{"formula": "CdSiAs2", "sg": "P-4m2", "xc": "vdW-DF2", "density of states within about 0.2 eV of the Fermi level [states/eV per atom]": 0.269, "mean Fermi velocity [10⁵ m/s]": 3.101, "shear modulus (Hill average) [GPa]": 17.85, "Young's modulus (Hill average) [GPa]": 47.14, "elastic constant C11 [GPa]": 61.04, "elastic constant C12 [GPa]": 34.30}
{"formula": "LaCo2Ag", "sg": "P4/mmm, No. 123", "xc": "SCAN+rVV10", "remark": "doubtful: it relaxed to a cell whose proportions differ from the given one's by over 8%", "formation energy [eV per atom]": 0.33}
{"formula": "LaAg2Ga2", "sg": "I4/mmm", "xc": "r2SCAN+SOC", "formation energy [eV per atom]": -0.46}
{"formula": "Sn2PbO6", "sg": "Cm", "xc": "HSE06", "longitudinal speed of sound in a polycrystal [km/s]": 5.115, "transverse speed of sound in a polycrystal [km/s]": 2.580, "elastic Debye temperature [K]": 363.3}
{"formula": "Cs2GeP2", "sg": "Ibam", "xc": "PET-MAD-S 1.6 (machine-learned potential)", "bulk modulus [GPa]": 20}
{"formula": "K2TiTeO6", "sg": "Fm-3m", "xc": "r²SCAN", "electron effective mass [electron masses]": 0.44}
{"formula": "AgInSeTe", "sg": "I212121, No. 24", "xc": "MS-PBEl", "volume [Å³ per atom]": 31.3}
{"formula": "rutile-type zirconium dioxide", "xc": "GGA-PBEsol", "volume [Å³ per atom]": 12.7, "expt.": "ZrO2 (P21/c): volume 11.74 Å³/atom (diffraction)"}
{"formula": "YPt3P", "sg": "P4mm", "case": "-2% biaxial strain in the (001) plane", "xc": "r²SCAN", "strain normal to the (001) plane [%]": 1.650}
{"formula": "HgZn3S2Se2", "sg": "Pm", "case": "+1% uniaxial strain along [100]", "xc": "Stillinger-Weber (force field)", "energy relative to the unstrained cell [meV/atom]": 0.668, "uniaxial stress, positive in tension [GPa]": 0.963}
{"formula": "CdHgZn2Te3Se", "sg": "Cm, No. 8", "xc": "HSE06", "density [g/cm³]": 6.146, "mean distance to the nearest neighbour [Å]": 2.618, "lattice constant a [Å]": 16.39, "lattice constant b [Å]": 4.415, "lattice constant c [Å]": 7.641, "β of the conventional cell [°]": 117.7}
{"formula": "zinc metagermanate", "sg": "C2/m, No. 12", "xc": "r²SCAN", "formation energy [eV per atom]": -1.70}
{"formula": "MgScIrNi", "sg": "F-43m", "xc": "LDA", "formation energy [eV per atom]": -0.58}
{"formula": "CdSnSiO5", "sg": "C2/c, No. 15", "xc": "GGA-PBEsol", "mean electronic relative permittivity": 3.834, "long-wavelength refractive index (mean over directions)": 1.958}
{"formula": "Ba3Lu4O9", "sg": "R3", "xc": "HSE06", "calculated band gap [eV]": 5.00, "expt.": "band gap 5.64 eV (powder, diffuse reflectance)"}
{"formula": "alpha′-gallium sesquisulfide", "sg": "Cc, No. 9", "case": "+1.2% biaxial strain parallel to (001)", "xc": "r²SCAN", "lowest optical phonon at the zone centre (negative if imaginary) [cm⁻¹]": 74.18, "mean electronic relative permittivity": 5.386, "long-wavelength refractive index (mean over directions)": 2.321, "expt.": "unstrained Ga2S3 (γ, F-43m): electronic permittivity 5.8 (298 K, infrared reflectivity)"}
{"formula": "Pd2Ni2GeSi", "sg": "P4mm, No. 99", "xc": "PET-OMat-S (machine-learned potential)", "elastic constant C44 [GPa]": 56.35, "Poisson's ratio (Hill average)": 0.356, "longitudinal speed of sound in a polycrystal [km/s]": 5.206, "transverse speed of sound in a polycrystal [km/s]": 2.460, "elastic Debye temperature [K]": 347.5}
{"formula": "Cs2ThCl4IBr", "sg": "Cm, No. 8", "xc": "PET-OMat-S (machine-learned potential)", "remark": "without LO-TO splitting", "highest zone-center phonon [cm⁻¹]": 276}
{"formula": "Zr2Se", "sg": "P63/mmc, No. 194", "case": "+1.5% biaxial strain parallel to (11-20)", "xc": "r²SCAN", "remark": "without LO-TO splitting", "highest zone-center phonon [cm⁻¹]": 229}
{"formula": "titanium diselenide", "sg": "I41/amd, No. 141", "xc": "HSE06", "density of states within about 0.2 eV of the Fermi level [states/eV per atom]": 0.077}
{"formula": "InGaP2", "sg": "Cmmm, No. 65", "case": "under 3 GPa pressure", "xc": "GGA-PBEsol", "remark": "doubtful", "static dielectric constant": 12.0}
{"formula": "cesium hexachlorogermanate", "sg": "Fm-3m, No. 225", "xc": "LDA", "mean electronic relative permittivity": 2.945, "long-wavelength refractive index (mean over directions)": 1.716, "birefringence (extraordinary less ordinary index)": 0.000, "expt.": "refractive index 1.68 (I1_1, at 589 nm)"}
{"formula": "orthorhombic tridymite (SiO2)", "sg": "C2221", "case": "-1% uniaxial strain along [001]", "xc": "non-SCC DFTB (tight binding)", "volume [Å³ per atom]": 13.7, "expt.": "unstrained SiO2 (C2221): volume 15.08 Å³/atom (diffraction)"}
{"formula": "Ca3AlN3", "sg": "P4/mmm, No. 123", "xc": "HSE06", "formation energy [eV per atom]": -0.73}